DFT results

crystal & space group & expt. & functional & modulus of rigidity [GPa] & Young's modulus (Y) [GPa] \\
\hline
Cr6Ga2GeCN2 & No. 63 & - & DFT (r2SCAN) & 98 & 240 \\
barium hexafluoroantimonate (BaSb2F12) & No. 2 & - & r²SCAN+rVV10 & 17 & 43 \\
Cr3BC & No. 62 & - & DFT (r2SCAN) & 138 & 335 \\
zircon-type lutetium phosphate & - & shear modulus 73.3 GPa (Hill average of elastic constants measured by Brillouin scattering), Young's modulus 192.1 GPa (Hill average of elastic constants measured by Brillouin scattering) & DFT (r2SCAN) & 76 & 197 \\
PtHg3 & No. 129 & - & DFT (r2SCAN) & 19 & 52 \\
Ni2AlO4 & No. 212 & - & DFT (r2SCAN) & 85 & 227 \\
Rh2PdPtIn2Sb2 & No. 6 & - & r²SCAN+rVV10 & 38 & 105 \\
Zr5CSb3 & No. 193 & - & DFT (r2SCAN) & 67 & 171 \\
TaNb4Fe4P4 & No. 87 & - & DFT (r2SCAN) & 89 & 233 \\
ZrSn2O6 & No. 162 & - & DFT (r2SCAN) & 102 & 261 \\
bismuth disulfide (BiS2) & No. 36 & - & r²SCAN+rVV10 & 22 & 56 \\
aluminum nitride (AlN) & No. 225 & AlN (P63mc): shear modulus 128 GPa (isotropic average), Young's modulus 330 GPa (substrate ceramic) & DFT-PBEsol & 228 & 530 \\
Sr5CaRu3H18 & P3m1 & - & DFT (r2SCAN) & 36 & 87 \\
ZrMn2FeIr4Ga2 & No. 123 & - & DFT (r2SCAN) & 95 & 245 \\
AlB2O4(OH) & No. 14 & - & DFT (r2SCAN) & 137 & 330 \\
VMn3Al2C2 & P63/mmc & - & DFT-PBEsol & 107 & 268 \\
Bi2Sb2TeSe5 & P-1 & - & r²SCAN+rVV10 & 15 & 38 \\
LaMoN3 & R3c & - & DFT-PBEsol & 52 & 142 \\
Fe5Be19Al5B & No. 160 & - & DFT (r2SCAN) & 154.6 & 342 \\
Co6NiPt & No. 187 & - & DFT (r2SCAN) & 106 & 276 \\
In3Te4Br & Cm & - & r²SCAN+rVV10 & 10 & 27 \\
YTiNbMo2O12 & No. 8 & - & r²SCAN+rVV10 & 40 & 99 \\
CdPb2As2 & R-3m & - & r²SCAN+rVV10 & 19 & 50 \\
Cu2MnAl Heusler alloy & - & shear modulus 50.9 GPa (300 K, Hill average of the elastic constants measured by Michelutti et al.), Young's modulus 132.2 GPa (300 K, Hill average of the elastic constants measured by Michelutti et al.) & DFT (r2SCAN) & 54 & 142 \\